| Crystal | Symmetry | System | Functional | Remark | Result | expt. |
|---|---|---|---|---|---|---|
| Zr10AlPb6Sn | P-31m | - | vdW-DF-cx | - | density of states within about 0.4 eV of the Fermi energy 0.616 states/eV per atom | - |
| Sn3Se4Te2 | P-3m1 | -2% biaxial strain in the (0001) plane | PBE+D3(BJ) | - | ΔE vs. the undeformed cell 6.484 meV atom⁻¹; half-trace of the in-plane stress tensor (compression negative) -1.956 GPa | - |
| KNbH3 | No. 221 | +2% equibiaxial strain in (111), other strain components zero | PET-OMAD-S (machine-learned potential) | - | minimum optical phonon frequency ω_min at the Γ point (imaginary modes negative) 84.18 1/cm | - |
| PbWO5 | No. 6 | - | DFT-PBE | - | conduction-band effective mass 0.42 m_e | - |
| Sn2PI | Pmc21 | - | rev-vdW-DF2 | - | total density of states (TDOS) at EF 0.246 states/eV per atom | - |
| KNaCl2 | P-3m1 | -0.75% biaxial strain in the (0001) plane | GW (G0W0 from PBE) | - | calculated min. direct gap 7.817 eV | - |
| CSiO4 | No. 4 | - | DFT-PBEsol | - | formation energy from the elements -1.9 eV/atom | - |
| zb-CrSb | - | - | MS2 | doubtful: it includes the strain energy of another functional's geometry | ΔE (vs. P63/mmc phase) 607.4 meV atom⁻¹ | - |
| CoCuAl | No. 107 | - | DFT-PBEsol | - | elastic stiffness coefficient c33 205.5 GPa; elastic stiffness coefficient c44 131.2 GPa; orientationally averaged unscreened plasma frequency 4.470 eV; in-plane Drude plasma frequency 4.288 eV; c-axis unscreened plasma energy 4.812 eV; (ρλ)_avg over directions 11.83 10⁻¹⁶ Ω m² | - |
| LaScF6 | No. 164 | - | SevenNet-l3i5+D3(BJ) (machine-learned potential) | - | elastic stiffness coefficient c44 20.82 GPa | - |
| Sc2InAlO6 | No. 187 | - | DFT-r2SCAN | - | mh* (harmonic average over directions) 1.421 m_e | - |
| TiS3 | No. 11 | -0.75% (001) biaxial strain | GFN1-xTB (tight binding) | - | V/N 16 Å3/atom | unstrained TiS3 (P21/m): volume = 18.12 Å³/atom (293 K, diffraction) |
| ordered Ti0.75Zr0.25Si | No. 47 | -0.8% (010) biaxial strain | DFT-PBEsol | - | density of states within about 0.2 eV of the Fermi energy 0.583 states/eV per atom; ΔE vs. the undeformed cell 1.395 meV atom⁻¹; half-trace of the in-plane stress tensor (compression negative) -1.685 GPa | - |
| Ti2ZrMoSi4 | No. 6 | +1.2% axial strain in the [100] direction | DFT-PBE | - | V/N 15 Å3/atom | - |
| Ti3WIrCu5 | No. 38 | pressurized to 8 GPa | DFT-r2SCAN | - | density of states within about 0.2 eV of the Fermi energy 0.609 states/eV per atom | - |
| Sr2CrPbO6 | No. 225 | - | DFT-HSE06 | - | net spin moment 0.2 μB per atom | - |